- CoFe (Imma): PBEsol volume 10.7 Å³/atom [experiment: CoFe (Pm-3m): volume 11.66 Å³/atom (diffraction)]